Simulation summary

| Compound | Space group | System | Functional | Remark | Result | experiment |
|---|---|---|---|---|---|---|
| RuAl2 | Fddd | - | HISS | - | θ$_{D}$ from elastic constants 626.8 K | Debye temperature = 520 K (orthorhombic TiSi2 type, ceramic, from elastic constants, ultrasonic pulse echo) |
| AgTlSiSe$_{4}$ | I$\bar{4}$ | - | PET-OMAD-S (machine-learned potential) | - | cell volume per atom 25.2 Å³ per atom | - |
| Cd3Zn2Te4Se | Cm | at 1.5 GPa | DFT (PBEsol) | - | m$_{h}$* (harmonic average over directions) 0.159 mₑ | - |
| SmIrAl6 | P4/mmm | - | PBEsol+SOC | not the ground state | electronic density of states near the Fermi level (within about 0.2 eV) 1.322 states/eV per atom; largest local spin magnetic moment μ$_{spin}$ 5.376 Bohr magnetons; maximum on-site orbital magnetic moment (absolute value) 1.878 Bohr magnetons | - |
| Mn$_{2}$Mo$_{2}$Cr$_{3}$Ru | Pmmm | at 6 GPa | BEEF-vdW | doubtful | net magnetization 0.40 μB per atom | - |
| Cd$_{2}$Ru$_{3}$O$_{8}$ | C2/m | - | MACE-MPA-0 (machine-learned potential) | - | lowest zone-centre optic mode frequency (negative when imaginary) 73.46 cm⁻¹ | - |
| ZnGa$_{3}$AsTe$_{4}$ | P1 | - | r2SCANh | - | calculated direct band gap 1.589 eV | - |
| YFeB | P4/nmm | +2% biaxial strain in the (001) plane | DFT-LDA | - | electronic density of states near the Fermi level (within about 0.2 eV) 1.059 states/eV per atom; elastic strain energy 4.730 meV atom⁻¹; ⟨σ$_{∥}$⟩ (tension positive) 2.907 GPa | - |
| ordered Ga$_{0.2}$Al$_{0.8}$As$_{0.8}$Sb$_{0.2}$ | Imm2 | - | MACE-MPA-0 (machine-learned potential) | - | lowest zone-centre optic mode frequency (negative when imaginary) 57.01 cm⁻¹ | - |
| Cu$_{6}$Si$_{2}$O$_{7}$ | C2/m | - | HSE06 hybrid DFT | doubtful: it includes the strain energy of another functional's geometry | E$_{form}$ -1.31 eV atom⁻¹ | - |
| C$_{5}$H$_{10}$CdN$_{4}$O$_{4}$S$_{2}$ | P2$_{1}$2$_{1}$2$_{1}$ | at 2 GPa | r2SCAN+D3(BJ) | - | cell volume per atom 10.0 Å³ per atom | - |
| Pb$_{5}$SnS$_{3}$Te$_{3}$ | P3m1 | uniaxial [0001] strain of +2.4% | B3LYP | - | calculated E$_{gap}$ 1.16 eV | - |
| Pt$_{2}$NiAl$_{3}$ | Ibam | - | DFT-LDA | - | electronic density of states near the Fermi level (within about 0.4 eV) 0.487 states/eV per atom; ΔE vs. P$\bar{4}$m2 order 11.48 meV atom⁻¹ | - |
| C$_{8}$H$_{6}$I$_{4}$ | P$\bar{1}$ | at 3 GPa | DFT-LDA | - | m$_{h}$* (harmonic average over directions) 0.843 mₑ | - |
| C$_{18}$H$_{4}$F$_{4}$N$_{4}$O$_{4}$ | P$\bar{1}$ | - | r2SCAN+D3(BJ) | - | cell volume per atom 11.0 Å³ per atom | - |
| Mg2MoO5 | Cmcm | at 15 GPa | DFT (PBEsol) | doubtful | extinction coefficient k at 193 nm 0.536 | - |